DFT (PBE) gives a sheet of Bi4Sb2Se6Te3 an ionization energy of 5.7 eV. DFT (PBEsol) predicts that a rocksalt potassium fluoride(110) slab (15.0-Å-thick slab) has an ionization energy of 5.6 eV. In experiments on KF (Fm-3m), the ionisation energy is 10.44 eV (photoelectric threshold). DFT (PBEsol) gives the (001) surface of TiGe2O6 (C2) (5.8 Å film) an ionization energy of 7.2 eV. DFT (PBE) predicts that a sheet of WMoS3Se (remark: doubtful) has an ionization energy of 5.9 eV. DFT-LDA gives a Be2CdZnTe3Se(010) slab (#8) (4.1-Å-thick slab) an ionization energy of 5.8 eV. DFT (PBEsol) gives a wurtzite zinc(II) oxide(10-10) slab (5.7-Å-thick slab) an ionization energy of 5.9 eV. Experiment gives it an ionisation energy of 7.82 eV ((10-10) face). r2SCAN meta-GGA gives a sheet of Ga4Te2SeS (Pm) (1 layer) an ionization energy of 5.8 eV. HSE06@PBE gives an In2AlP3(100) slab (#44) (8.1-Å-thick slab) an ionization energy of 5.8 eV. DFT (PBE) predicts that the (11-20) surface of MgZn3O4 (P3m1) (4.9 Å film) has an ionization energy of 5.8 eV. WC predicts that an InGa2As3(11-20) slab (#156) (8.4-Å-thick slab) has an ionization energy of 4.9 eV. DFT (PBE) gives a B1 lead(II) selenide(110) slab (4.4-Å-thick slab) an ionization energy of 4.7 eV. optB88-vdW gives a (110) film of CdTe (about 14 Å thick, with S for the outermost Te) an ionization energy of 5.3 eV. DFT (PBE) gives a half-Heusler TiNiSi(110) slab (9.9-Å-thick slab) an ionization energy of 4.1 eV. DFT (PBEsol) gives a rhombohedral lanthanum gallate(11-20) slab (#167) (5.5-Å-thick slab) an ionization energy of 6.0 eV. DFT (PBEsol) predicts that a sheet of GeBiSbS4 (#160) (1-layer slab) (remark: doubtful) has an ionization energy of 5.9 eV. DFT (PBE) predicts that the (010) surface of YAl3N4 (Cm) (4.9 Å film) has an ionization energy of 4.3 eV.